## CsRbClI(11-20) in No. 160, film 5.1 angstroms in thickness
PBEsol results
ionization potential: 5.35 eV

## ordered In0.4Ga0.6N in No. 160, neutral vacancy on the N sublattice (site 5 of 5), supercell of 30 atoms
r2SCAN+rVV10 results
remark: doubtful
net spin moment of the cell: 0.125 μB
largest spin moment on one atom: 0.011 μB

## rock salt ZrN in No. 225
r²SCAN results
volume: 12.1 Å³ per atom
expt.: volume 11.99 Å³/atom (diffraction)

## HfZrTaSe6 in No. 8, 2D sheet, 1 ML
PBE+D3(BJ) results
work function: 4.94 eV

## TaVN2 in No. 174
PBE results
density of states within about 0.4 eV of the Fermi level: 0.231 states/eV per atom

## tetragonal BaTiO3
PBEsol results
remark: doubtful
lattice constant c: 4.070 Å
expt.: a = 3.99, c = 4.04 Å (tetragonal perovskite)

## Ru, neutral Ru vacancy, supercell of 36 atoms
PBEsol results
density of states within about 0.4 eV of the Fermi level: 0.834 states/eV per atom

## ordered Cs0.5Li0.5Br in No. 129
HSE06@PBE results
computed band gap: 5.17 eV

## beta-CuCl(11-20), film 7.6 angstroms in thickness
HSE06+D3(BJ) results
ionization potential: 6.30 eV

## La2O2Se(11-20) in No. 164, film 4.0 angstroms in thickness
PBEsol results
mean distance to the nearest neighbour: 2.362 Å
distance between the film's outermost nuclei: 2.323 Å
shortest distance between two atoms: 2.194 Å

## Ge3Sb2S3Te3 in No. 8
PBEsol results
formation energy: -0.12 eV per atom

## spinel Cr2MnO4
PW91 results
remark: not the ground state
formation energy: -1.85 eV per atom

## Mn3AlC in Pm-3m, B substituting for C, 25% B
PBE results
density of states within about 0.4 eV of the Fermi level: 0.840 states/eV per atom
spin polarisation near the Fermi level: -31.27 %
net spin moment of the cell: 16.17 μB
largest spin moment on one atom: 1.309 μB

## wulfenite (PbMoO4) in No. 88, (001) facet, film 12.3 angstroms in thickness
HSE06@PBE results
computed band gap: 4.19 eV

## ordered Sc0.75Ga0.25N in No. 166, substitutional O on the N site (next to 3 Ga and 3 Sc), 1 out of 16
r²SCAN results
lattice constant a: 3.140 Å
lattice constant c: 30.51 Å
mean distance from the doped site to its 6 nearest neighbours: 2.255 Å
change in volume per atom: -0.107 %

## NaCl-type CeTe
PBEsol results
net magnetic moment: 0.44 μB per atom